Within PBE0@PBE, an atomically thin sheet of rhombohedral WTe$_{2}$ (R3m, #160) (2 monolayers) is found to have a theoretical E$_{g}$ (direct) of 2.114 eV.

CaCd2As2 (P-3m1) was studied in r²SCAN, where its theoretical E$_{g}$ (direct) equals 0.873 eV.

monoclinic WMo$_{3}$S$_{8}$ (Cm, #8) was studied in HSE06, where its theoretical E$_{g}$ (direct) equals 2.065 eV.

An atomically thin sheet of monoclinic BiSb$_{3}$Se$_{3}$Te$_{3}$ (Pm, #6) (3 monolayers) was studied in PBE+D3(BJ) (remark: doubtful: the gap is so narrow that the bands may be crossed or inverted), where its theoretical E$_{g}$ (direct) equals 0.143 eV.

Within HSEsol, the rhombohedral Al$_{2}$PAs (11$\bar{2}$0) surface (R3m, #160) (7.9 Å thick) is found to have a theoretical E$_{g}$ (direct) of 2.242 eV.

the Si (110) surface (d$_{slab}$ = 11.5 Å, hydrogen termination) was studied in optB88-vdW, where its theoretical E$_{g}$ (direct) equals 1.115 eV. In experiments on bulk Si (Fd-3m), the smallest direct gap is 3.4 eV (298 K, at Γ).

An atomically thin sheet of hexagonal InS (P6$_{3}$/mmc, #194) (3 monolayers) was studied in LDA, where its theoretical E$_{g}$ (direct) equals 1.067 eV. Measurements on bulk InS (orthorhombic, Pnnm) find a smallest direct gap of 2.58 eV (single crystal, 10 K, optical absorption).

Within GLLB-SC, rhombohedral GeSiO$_{3}$ (R$\bar{3}$, #148) is found to have a theoretical E$_{g}$ (direct) of 5.574 eV.

Within LDA, monoclinic WMoS$_{4}$ (Cm, #8) is found to have a theoretical E$_{g}$ (direct) of 1.548 eV. Measurements on WMoS4 (alloy, P63/mmc) find a smallest direct gap of 1.92 eV (80 K, reflectance).

Within HSE06@PBE, a (110) slab of sinoite (Si$_{2}$N$_{2}$O) (9.4 Å thick) is found to have a theoretical E$_{g}$ (direct) of 5.388 eV.

the trigonal Cd$_{2}$HgS$_{2}$Se (11$\bar{2}$0) surface (P3m1, #156) (4.3 Å thick) was studied in HSE06@PBE, where its theoretical E$_{g}$ (direct) equals 2.517 eV.

SnF2 (P41212) was studied in HSE03, where its theoretical E$_{g}$ (direct) equals 4.704 eV.

Within PBE, a (10$\bar{1}$0)-oriented slab of GaN (~8 Å thick, outermost Ga replaced by In) is found to have a theoretical E$_{g}$ (direct) of 0.348 eV.

the CuPt-ordered Ga$_{2}$PAs (11$\bar{2}$0) surface (R3m, #160) (3.9 Å thick) was studied in PBEsol, where its theoretical E$_{g}$ (direct) equals 1.912 eV. Experimentally, GaP0.5As0.5 (alloy, F-43m) has a smallest direct gap of 2.04 eV (polycrystal, 1e+17 carriers per cm³, 300 K, electroreflectance).

Within r²SCAN, the monoclinic NaOH (010) surface (6.8 Å thick) is found to have a theoretical E$_{g}$ (direct) of 3.397 eV.

Within HSE06@PBE, the antifluorite Li$_{2}$O (111) surface (10.7 Å thick) is found to have a theoretical E$_{g}$ (direct) of 4.315 eV.

Within PBEsol+D3, the (11-20) surface of MgCd4Se5 (R3m) (8.7 Å film) is found to have a theoretical E$_{g}$ (direct) of 1.657 eV.

the rock-salt RbCl (001) surface (Fm$\bar{3}$m, #225) (6.7 Å thick) was studied in HSE06@PBE, where its theoretical E$_{g}$ (direct) equals 5.955 eV. In experiments on bulk RbCl (rocksalt, Fm-3m), the band gap is 8.2 eV (80 K, direct, Γ15(3/2)-Γ1 interband threshold, optical absorption).

An atomically thin sheet of monoclinic Mo$_{4}$Se$_{5}$S$_{3}$ (Cm, #8) (number of layers: 1) was studied in HSE06@PBE, where its theoretical E$_{g}$ (direct) equals 1.994 eV.

Within LDA, trigonal ZrSSe (P3m1, #156) is found to have a theoretical E$_{g}$ (direct) of 1.110 eV.

Within WC, the (11-20) surface of InAl2AsSb2 (P3m1) (6.6 Å film) is found to have a theoretical E$_{g}$ (direct) of 0.341 eV.

Within HSE06@PBE, a (100)-oriented slab of RbGaF$_{4}$ (approximately 7 Å thick, indexed in the ordered unit cell, with H on the outermost F sites) is found to have a theoretical E$_{g}$ (direct) of 8.043 eV.

the rhombohedral InAlAsSb (11$\bar{2}$0) surface (R3m, #160) (8.8 Å thick) was studied in PBE, where its theoretical E$_{g}$ (direct) equals 0.927 eV.

the orthorhombic Mg$_{3}$Zn$_{2}$O$_{5}$ (010) surface (Immm, #71) (4.3 Å thick) was studied in r²SCAN, where its theoretical E$_{g}$ (direct) equals 2.931 eV.

A sheet of PbHgTe2 (P3m1) (1 layer) was studied in HSE06@PBE, where its theoretical E$_{g}$ (direct) equals 1.179 eV.

The (110) surface of GeSiC2 (I-42d) (9.5 Å film, hydrogen-capped) was studied in HSE06@PBE, where its theoretical E$_{g}$ (direct) equals 3.089 eV.

Within r²SCAN, the zinc-blende GaBi (110) surface (11.2 Å thick) (remark: doubtful: the gap is so narrow that the bands may be crossed or inverted) is found to have a theoretical E$_{g}$ (direct) of 0.146 eV.

the rock-salt RbBr (110) surface (Fm$\bar{3}$m, #225) (12.4 Å thick) was studied in r2SCAN+D4, where its theoretical E$_{g}$ (direct) equals 4.419 eV. Measurements on bulk RbBr (rocksalt, Fm-3m) find a band gap of 7.4 eV.

the monoclinic Al$_{4}$As$_{3}$Sb (010) surface (Cm, #8) (8.3 Å thick) was studied in HSE06@PBE, where its theoretical E$_{g}$ (direct) equals 1.977 eV.

the orthorhombic Cs$_{3}$BrI$_{2}$ (100) surface (Cmmm, #65) (15.7 Å thick) was studied in PBE+D3(BJ), where its theoretical E$_{g}$ (direct) equals 3.657 eV.

the trirutile MgTa$_{2}$O$_{6}$ (001) surface (13.8 Å thick) was studied in PBE, where its theoretical E$_{g}$ (direct) equals 2.671 eV. When bulk MgTa2O6 (P42/mnm) is measured, the band gap is 4.28 eV (absorption edge in optical transmission).

Within HSE06, a sheet of Sb2Te3 (R-3m) (3 layers) is found to have a theoretical E$_{g}$ (direct) of 0.431 eV.